DFT results

DFT (r2SCAN) run on KCdBi [P4/nmm, No. 129] (remark: without LO-TO splitting) finished: maximum zone-center phonon frequency (no LO-TO splitting) = 130 1/cm
DFT (PBE) run on HfSSe, two-dimensional crystal (remark: without LO-TO splitting) finished: maximum zone-center phonon frequency (no LO-TO splitting) = 303 1/cm
MACE-MPA-0 (machine-learned potential) run on Au3Ag2Cu2In2 [P3m1, No. 156] (remark: without LO-TO splitting) finished: maximum zone-center phonon frequency (no LO-TO splitting) = 150 1/cm
PET-MAD-S 1.6 (machine-learned potential) run on Hg2NF [R3m, No. 160] (remark: without LO-TO splitting) finished: maximum zone-center phonon frequency (no LO-TO splitting) = 440 1/cm
DFT (PBEsol) run on ordered Sn0.5Ge2.5N4 [I-4, No. 82] (remark: without LO-TO splitting) finished: maximum zone-center phonon frequency (no LO-TO splitting) = 838 1/cm
DFT-LDA run on Zn3SeTe2 [Imm2, No. 44] (remark: without LO-TO splitting) finished: maximum zone-center phonon frequency (no LO-TO splitting) = 230 1/cm
MACE-MPA-0 (machine-learned potential) run on Mg6ZnS7 [R-3m, No. 166] (remark: without LO-TO splitting) finished: maximum zone-center phonon frequency (no LO-TO splitting) = 397 1/cm
DFT (PBEsol) run on HfSi2C3 [P63mc, No. 186] (remark: without LO-TO splitting) finished: maximum zone-center phonon frequency (no LO-TO splitting) = 869 1/cm
PET-OMat-S (machine-learned potential) run on ordered HgS0.5Se0.25Te0.25 [P3m1, No. 156] (remark: without LO-TO splitting) finished: maximum zone-center phonon frequency (no LO-TO splitting) = 246 1/cm
MACE-MPA-0 (machine-learned potential) run on NbZn2 [Fd-3m] (remark: without LO-TO splitting) finished: maximum zone-center phonon frequency (no LO-TO splitting) = 296 1/cm
DFT (r2SCAN) run on CsCl-type CsBr, at 3 GPa (remark: without LO-TO splitting) finished: maximum zone-center phonon frequency (no LO-TO splitting) = 99 1/cm [lab value: CsBr (Pm-3m) at ambient pressure: highest zone-centre phonon = 76.39 cm⁻¹ (measured phonon dispersion)]
DFT (PBEsol) run on hcp Pb (remark: without LO-TO splitting) finished: maximum zone-center phonon frequency (no LO-TO splitting) = 73 1/cm
MACE-MPA-0 (machine-learned potential) run on MnFeCoNi5 [Pmm2, No. 25] (remark: without LO-TO splitting) finished: maximum zone-center phonon frequency (no LO-TO splitting) = 262 1/cm
DFT (PBEsol) run on hcp Ag [P63/mmc] (remark: without LO-TO splitting) finished: maximum zone-center phonon frequency (no LO-TO splitting) = 174 1/cm
DFT-LDA run on Nb3V3Sn2 [R32, No. 155] (remark: without LO-TO splitting) finished: maximum zone-center phonon frequency (no LO-TO splitting) = 241 1/cm
MACE-MPA-0 (machine-learned potential) run on SnPb3S4 [Pm-3m, No. 221] (remark: without LO-TO splitting) finished: maximum zone-center phonon frequency (no LO-TO splitting) = 117 1/cm
MACE-MPA-0 (machine-learned potential) run on Na2CdSn [P63/mmc, No. 194] (remark: without LO-TO splitting) finished: maximum zone-center phonon frequency (no LO-TO splitting) = 166 1/cm
DFT (PBEsol) run on In2NAs [P-4m2] (remark: without LO-TO splitting) finished: maximum zone-center phonon frequency (no LO-TO splitting) = 403 1/cm
SevenNet-l3i5 (machine-learned potential) run on AuGaSSe [R3m, No. 160] (remark: without LO-TO splitting) finished: maximum zone-center phonon frequency (no LO-TO splitting) = 203 1/cm
DFT (PBE) run on ordered Ga0.5In0.5N [P3m1, No. 156] (remark: without LO-TO splitting) finished: maximum zone-center phonon frequency (no LO-TO splitting) = 619 1/cm
DFT (PBE) run on NaCl-type LaSb, +1% biaxial strain in the (001) plane (remark: without LO-TO splitting) finished: maximum zone-center phonon frequency (no LO-TO splitting) = 121 1/cm
PBE+D3(BJ) run on LiInO2 [R-3m, No. 166], +0.75% uniaxial strain along [0001] (remark: without LO-TO splitting) finished: maximum zone-center phonon frequency (no LO-TO splitting) = 477 1/cm
DFT-LDA run on SbScSeTe2 [R3m, No. 160] (remark: without LO-TO splitting) finished: maximum zone-center phonon frequency (no LO-TO splitting) = 245 1/cm
SevenNet-l3i5+D3(BJ) (machine-learned potential) run on NaLaTi2O6 [I-42m, No. 121] (remark: without LO-TO splitting) finished: maximum zone-center phonon frequency (no LO-TO splitting) = 813 1/cm
r²SCAN+D4 run on MgHgTe2 [P3m1] (remark: without LO-TO splitting) finished: maximum zone-center phonon frequency (no LO-TO splitting) = 247 1/cm
Tersoff (force field) run on hexagonal-diamond Ge [P63/mmc, No. 194], +2.4% uniaxial strain along [11-20] (remark: without LO-TO splitting) finished: maximum zone-center phonon frequency (no LO-TO splitting) = 328 1/cm [lab value: unstrained Ge (4-layer polytype, P63/mmc): highest zone-centre phonon = 299 cm⁻¹ (powder, Raman)]
r²SCAN+D3(BJ) run on CuAu-ordered AlGaN2 [P-4m2], +1% biaxial strain in the (001) plane (remark: without LO-TO splitting) finished: maximum zone-center phonon frequency (no LO-TO splitting) = 703 1/cm
DFT (PBEsol) run on ordered HgS0.5Te0.5 [P3m1, No. 156], +1% uniaxial strain along [0001] (remark: without LO-TO splitting) finished: maximum zone-center phonon frequency (no LO-TO splitting) = 237 1/cm
DFT (PBE) run on In5Sb4As [Imm2] (remark: without LO-TO splitting) finished: maximum zone-center phonon frequency (no LO-TO splitting) = 194 1/cm
PET-OMAD-S (machine-learned potential) run on ordered GaP0.25As0.5Sb0.25 [I-42m, No. 121] (remark: without LO-TO splitting) finished: maximum zone-center phonon frequency (no LO-TO splitting) = 347 1/cm
PET-OMAD-S (machine-learned potential) run on LaScInN3 [Imm2, No. 44] (remark: doubtful: it relaxed to a cell whose proportions differ from the given one's by over 8%; without LO-TO splitting) finished: maximum zone-center phonon frequency (no LO-TO splitting) = 511 1/cm
DFT (PBE) run on BaMgF4 [P4/mmm, No. 123] (remark: without LO-TO splitting) finished: maximum zone-center phonon frequency (no LO-TO splitting) = 404 1/cm